Simulation summary

At the r²SCAN level, SrLa2Hg6 (P6/mmm) shows an enthalpy of formation of -0.57 eV atom⁻¹.

According to r²SCAN, B2 NiSi (Pm3̄m, cubic) has an enthalpy of formation of -0.24 eV atom⁻¹. As measured, NiSi (Pnma) has a formation enthalpy of -89.6 kJ/mol (298 K).

At the r²SCAN level, MgCuAs (Pnma, orthorhombic) shows a volume of 16.2 Å^3/atom. In the lab, MgCuAs (P4/nmm) shows a volume of 16.31 Å³/atom (diffraction).

At the r²SCAN level, Li₂Hf₃Os₂In₂ (I4/mmm, tetragonal) shows a calculated density of 11.54 g cm⁻³, an energy relative to competing phases of 50 meV atom⁻¹, a crystal binding energy relative to isolated atoms of 5.28 eV atom⁻¹ and a density of states at the Fermi energy of 0.38 per eV per atom.

According to r²SCAN, Cu2Mn2OTe2 (I4/mmm) has an enthalpy of formation of -0.62 eV atom⁻¹.

At the r²SCAN level, ZrAs (P63/mmc) shows a calculated density of 6.59 g cm⁻³, a crystal binding energy relative to isolated atoms of 5.55 eV atom⁻¹ and a density of states at the Fermi energy of 0.54 per eV per atom.

According to HSE06, BaPdS₂ (Cmcm, orthorhombic) has a calculated lowest direct bandgap of 1.31 eV.

At the PBEsol, harmonic level, RbP₂N₃S (P2₁, monoclinic) shows a lowest Γ-point optical phonon frequency (PBEsol, negative if imaginary) of 62 cm-1, a PBEsol maximum zone-center phonon frequency without the nonanalytic term of 1226 cm-1, a lowest phonon frequency at cell-doubling q-points (PBEsol, negative if imaginary) of 10 cm-1, a PBEsol minimum phonon frequency ω_min (negative if imaginary, otherwise set to 0) of 0 cm-1, a highest phonon frequency calculated with PBEsol of 1292 cm-1 and a PBEsol mean phonon frequency ⟨ω⟩ of 468 cm-1.

According to r²SCAN, NaCuFe₂S₄ (I4̄2m, tetragonal) has a calculated density of 3.38 g cm⁻³, an energy relative to competing phases of 52 meV atom⁻¹ and a crystal binding energy relative to isolated atoms of 3.94 eV atom⁻¹.

At the HSE06 level, K2TeI6 (Fm-3m) shows a calculated lowest direct bandgap of 2.09 eV.

At the r²SCAN level, CsGaH₄ (Pnma, orthorhombic) shows an enthalpy of formation of -0.28 eV atom⁻¹.

At the r²SCAN level, cubic ZrO₂ shows a magnetization M of 0.00 μB/atom.

At the r2SCAN+rVV10 level, RbTaS₃ (Pna2₁, orthorhombic) shows a calculated density of 4.64 g cm⁻³, an energy relative to competing phases of -22 meV atom⁻¹ and a crystal binding energy relative to isolated atoms of 5.01 eV atom⁻¹.

At the r2SCAN+rVV10 level, BaRuO₃ (Cmcm, orthorhombic) shows an enthalpy of formation of -1.99 eV atom⁻¹.

At the r2SCAN0 level, Fr₂KYCl₆ (Fm3̄m, cubic) shows an enthalpy of formation of -2.51 eV atom⁻¹.

At the r²SCAN level, ScNiP (Pnma, orthorhombic) shows a shear elastic modulus of 97 GPa and an E of 241 GPa.

According to PBEsol, ErScCuZn (P4/nmm, tetragonal) (remark: 4f moments left out) has a magnetization M of 0.00 μB/atom.

At the PBE level, Ba₂BiO (I4/m, tetragonal) shows a calculated density of 6.09 g cm⁻³, a crystal binding energy relative to isolated atoms of 4.14 eV atom⁻¹ and a density of states at the Fermi energy of 0.06 per eV per atom.

According to HSE06, YBeO₂F (C222₁, orthorhombic) has a calculated lowest direct bandgap of 5.66 eV.

At the r2SCAN+U level, FeOsO₄ (C2/m, monoclinic) shows an enthalpy of formation of -1.41 eV atom⁻¹.

According to PBE, LiCa₃N₅ (R3m, rhombohedral) (no spin) has an enthalpy of formation of -0.48 eV atom⁻¹.

According to HSE06, La₂SbO₂ (I4/mmm, tetragonal) has a calculated E_gap of 0.00 eV. In experiments on La2SbO2 (anti-ThCr2Si2 type tetragonal, I4/mmm), the band gap is 0.17 eV (film, optical absorption).

According to derived from a Pourbaix diagram (r2SCAN+U, with tabulated energies of ions and oxides), Ba₃Mn₂O₈ (R3̄m, rhombohedral) has a max. ΔG_pbx per Mn atom (pH 14, 0.6 to 1.5 V) of 1.47 eV.

According to r2SCAN+U, AgCrO₂(SO₄) (P2₁/m, monoclinic) has a largest atomic magnetic moment of 0.74 μ_B, a μ_0M_s of 0.00 T and a magnetic energy difference ΔE = E_other − E_FM (lowest-energy other order) of -94 meV per magnetic atom.